{"formula": "gamma-Ge3N4", "xc": "MACE-MPA-0 (machine-learned potential)", "mean atomic volume [A^3/atom]": 10.3}
{"formula": "ordered InSb0.5As0.5", "sg": "P-4m2", "xc": "SevenNet-l3i5 (machine-learned potential)", "mean atomic volume [A^3/atom]": 33.0}
{"formula": "CuPt-ordered InAlP2", "sg": "R3m", "xc": "PBE", "mean atomic volume [A^3/atom]": 23.5}
{"formula": "Zr2N", "sg": "P4_2/mnm", "xc": "PBEsol", "mean atomic volume [A^3/atom]": 15.7}
{"formula": "IrRh2Co9", "sg": "P-62m", "xc": "PBE", "mean atomic volume [A^3/atom]": 12.0}
{"formula": "ordered Sc0.5Al0.25In0.25N", "sg": "Pmm2", "xc": "MACE-MPA-0+D3(BJ) (machine-learned potential)", "mean atomic volume [A^3/atom]": 10.8}
{"formula": "α-Fe", "xc": "optB88-vdW", "mean atomic volume [A^3/atom]": 11.3, "experimental value": "volume 11.84 Å³/atom (diffraction)"}
{"formula": "PI3", "sg": "R-3", "xc": "r2SCAN+D3(BJ)", "mean atomic volume [A^3/atom]": 39.5}
{"formula": "HfSnGe2O8", "sg": "I-4", "xc": "PBEsol", "mean atomic volume [A^3/atom]": 10.4}
{"formula": "SbP", "sg": "P2_1", "xc": "PET-MAD-S 1.6+D3(BJ) (machine-learned potential)", "remark": "doubtful: it relaxed to a cell whose proportions differ from the given one's by over 8%", "mean atomic volume [A^3/atom]": 24.7}
{"formula": "In4BrCl3", "sg": "Cm", "xc": "PBE", "mean atomic volume [A^3/atom]": 32.1}
{"formula": "KAgIn2Se4", "sg": "I-4", "xc": "MACE-MPA-0 (machine-learned potential)", "mean atomic volume [A^3/atom]": 32.0}
{"formula": "chalcopyrite LiGaTe2", "xc": "r²SCAN", "mean atomic volume [A^3/atom]": 30.0}
{"formula": "AlGaS3", "sg": "R3c", "xc": "PBE", "mean atomic volume [A^3/atom]": 18.1}
{"formula": "ordered TlIn0.75Ga0.25Se2", "sg": "P-42m", "xc": "PBEsol", "mean atomic volume [A^3/atom]": 26.7}
{"formula": "ordered Cd0.5Zn0.5S0.5Se0.5", "sg": "P3m1", "xc": "PET-OMat-S (machine-learned potential)", "mean atomic volume [A^3/atom]": 24.9}
{"formula": "La2YNbO7", "sg": "Ama2", "xc": "PBE", "mean atomic volume [A^3/atom]": 14.5}
{"formula": "Mg3Si2GeN3P3", "sg": "P31m", "xc": "PBEsol", "mean atomic volume [A^3/atom]": 16.0}
{"formula": "ordered Al0.25Ga0.75N", "sg": "Cm", "xc": "GFN1-xTB (tight binding)", "mean atomic volume [A^3/atom]": 12.8}
{"formula": "LaYCo4Au4As4", "sg": "Pm", "xc": "PET-OMat-S (machine-learned potential)", "mean atomic volume [A^3/atom]": 17.6}
{"formula": "orthorhombic FeTe2", "xc": "PBEsol", "mean atomic volume [A^3/atom]": 20.4, "experimental value": "volume 21.44 Å³/atom (diffraction)"}
{"formula": "TiVMn2B2", "sg": "Fmm2", "xc": "PBEsol", "mean atomic volume [A^3/atom]": 9.7}
{"formula": "BiSbO2Br2", "sg": "Imma", "xc": "r2SCAN+D4", "mean atomic volume [A^3/atom]": 20.6}
{"formula": "ordered Cd0.8Hg0.2Te0.2Se0.8", "sg": "Cm", "xc": "r²SCAN", "mean atomic volume [A^3/atom]": 30.2}
{"formula": "ordered Mg0.25Cd0.75O", "sg": "Cmc2_1", "xc": "PBEsol", "mean atomic volume [A^3/atom]": 15.0}
{"formula": "GaS", "sg": "P-6m2", "xc": "PBE+D3(BJ)", "mean atomic volume [A^3/atom]": 21.7, "experimental value": "GaS (P63/mmc): volume 21.57 Å³/atom (diffraction)"}
{"formula": "Ti2CSi", "sg": "Imm2", "xc": "PBEsol", "mean atomic volume [A^3/atom]": 12.0}
{"formula": "TaSiC2", "sg": "R3m", "xc": "PET-MAD-S 1.6 (machine-learned potential)", "mean atomic volume [A^3/atom]": 12.2}
{"formula": "ordered Mo0.5W0.5O3", "sg": "P4mm", "xc": "PBE", "mean atomic volume [A^3/atom]": 14.4}
{"formula": "ordered Hf0.5Ti0.5Si", "sg": "Pmn2_1", "xc": "SevenNet-l3i5 (machine-learned potential)", "mean atomic volume [A^3/atom]": 16.1}
{"formula": "In5GaAsSb5", "sg": "Cm", "xc": "PBE+D3", "mean atomic volume [A^3/atom]": 33.7}
{"formula": "Ti2CN", "sg": "R-3m", "xc": "PET-OMAD-S (machine-learned potential)", "mean atomic volume [A^3/atom]": 9.6}